DFT results

Ba5P4 [#64]
functional: r²SCAN+rVV10
volume per atom: 32 Å^3/atom
expt.: Ba5P4 (Pnma): volume = 32.10 Å³/atom (diffraction)